At the AM05+SOC level, orthorhombic Sc4Sb3S (Cmmm) (on the lattice of Sc4As3S) shows a calculated band gap of 0.0 eV.
At the r2SCAN level, trigonal BaMgPd2Zn2 (P-3m1) (+1% biaxial strain in the (11-20) plane, other dimensions held) (remark: without LO-TO splitting) shows a highest zone-center phonon of 234 cm-1.
According to HSE06, tetragonal NbIr2Cu (I4/mmm) (remark: doubtful: it includes the strain energy of another functional's geometry) has a formation energy of -0.5 eV/atom.
At the PBEsol level, orthorhombic B3As2Sb (Imm2) (remark: doubtful) shows a mean electronic relative permittivity of 10.57, a mean lattice thermal conductivity at 300 K of 264.7 W/(m K), a mean lattice thermal conductivity at 300 K with a single isotope of each element of 318.2 W/(m K) and a long-wavelength refractive index (mean over directions) of 3.251.
According to rVV10, Zr2SnPtS8 (P3m1) (on the lattice of Ti2SnPtS8) has a calculated band gap of 0.4 eV.
At the v2-sregTM level, Sn7Ge4Si (P3m1) (+2.4% biaxial strain in the (0001) plane) shows a calculated band gap of 0.0 eV.
At the PBEsol level, tetragonal FeO2 (iron dioxide) (P42nm) (+0.8% uniaxial strain along [100]) shows a volume of 9 Å³/atom. Experimentally, unstrained FeO2 (P1) has a volume of 14.21 Å³/atom (diffraction).
According to PBEsol, cubic SiN2 (Pa-3) (+2.4% biaxial strain in the (001) plane) (remark: without LO-TO splitting) has a highest zone-center phonon of 989 cm-1.
According to r2SCAN+SOC, rhombohedral ordered InAs0.25Sb0.75 (R3m) has a calculated band gap of 0.0 eV.
According to r2SCAN+rVV10, L12 Co3Al has a calculated band gap of 0.0 eV.
According to PBEsol, Cd2Be2S3Se (Amm2) (at 5 GPa) has a calculated band gap of 1.6 eV.
At the HSE06 level, trigonal Cu2Al3 (P-3m1) (-1% uniaxial strain along [11-20]) shows a volume of 15 Å³/atom.
At the SCAN level, trigonal HfNb2Te6 (P-31m) shows a calculated band gap of 0.0 eV.
At the LDA level, SrAlZn2Si2 (P-3m1) (on the lattice of SrMgZn2Si2) shows a density of states within about 0.2 eV of the Fermi level of 0.286 states/eV per atom.
At the PET-OMat-S (machine-learned potential) level, monoclinic CdBi2Te2Se2 (C2) shows a bulk modulus of 20 GPa.
At the SevenNet-0 (machine-learned potential) level, orthorhombic WMoRu5Ir (Amm2) shows a shear modulus (Hill average) of 70.47 GPa, a Young's modulus (Hill average) of 196.8 GPa, a Poisson's ratio (Hill average) of 0.396, a longitudinal speed of sound in a polycrystal of 5.399 km/s, a transverse speed of sound in a polycrystal of 2.240 km/s and an elastic Debye temperature of 309.8 K.